According to HSE06, cubic Ag3Ga (Pm-3m) has a volume of 17.3 A^3/atom.
According to rev-vdW-DF2, orthorhombic GaInB6N8 (Pmm2) (pressure: 1 GPa) has a volume of 10.2 A^3/atom.
At the r2SCAN level, W2Pd2AgAu (Imma) shows a volume of 16.0 A^3/atom.
According to PET-OMat-S (machine-learned potential), tetragonal CaMgSb (I4/mmm) (uniaxially strained by -1% along [001]) has a volume of 26.8 A^3/atom.
According to GFN1-xTB (tight binding), trigonal GaAl2As3 (P3m1) (under biaxial strain of +2.4% in the (0001) plane) has a volume of 23.2 A^3/atom.
According to TM, orthorhombic InB3AsSb3 (Amm2) has a volume of 20.3 A^3/atom.
At the PET-OMat-S (machine-learned potential) level, rhombohedral TiVN2 (R-3m) (under biaxial strain of -2.25% in the (0001) plane) shows a volume of 9.0 A^3/atom.
In experiments on unstrained ZnS (P63mc), the volume is 19.81 Å³/atom (diffraction). According to PET-OMAD-S (machine-learned potential), trigonal ZnS (zinc monosulfide) (P3m1) (under biaxial strain of -0.8% in the (11-20) plane) has a volume of 19.0 A^3/atom.
According to MEAM (force field), rhombohedral Fe5CoNi (R3m) has a volume of 11.6 A^3/atom.
At the r2SCAN+SOC level, hexagonal Lu4InGaN2 (P-6m2) shows a volume of 18.5 A^3/atom.
According to PBEsol, trigonal W2VCo2Si4 (P3m1) has a volume of 14.2 A^3/atom.
At the PET-OMat-S (machine-learned potential) level, GaAl4N2As3 (I-4m2) (at 12 GPa) shows a volume of 15.6 A^3/atom.
According to PBEsol, tetragonal IrPtNi3Al5 (P4mm) has a volume of 12.6 A^3/atom.
According to EAM (force field), Ta2W9Mo (P-3m1) (-1.6% biaxial strain in the (11-20) plane) has a volume of 15.8 A^3/atom.
Experimentally, unstrained TaC (Fm-3m) has a volume of 11.04 Å³/atom (diffraction). At the rVV10 level, rock-salt tantalum(IV) carbide (Fm-3m) (under biaxial strain of +1.6% in the (001) plane) shows a volume of 11.7 A^3/atom.
According to PBEsol, orthorhombic Co5Al6 (Immm) (uniaxially strained by +0.8% along [100]) has a volume of 12.2 A^3/atom.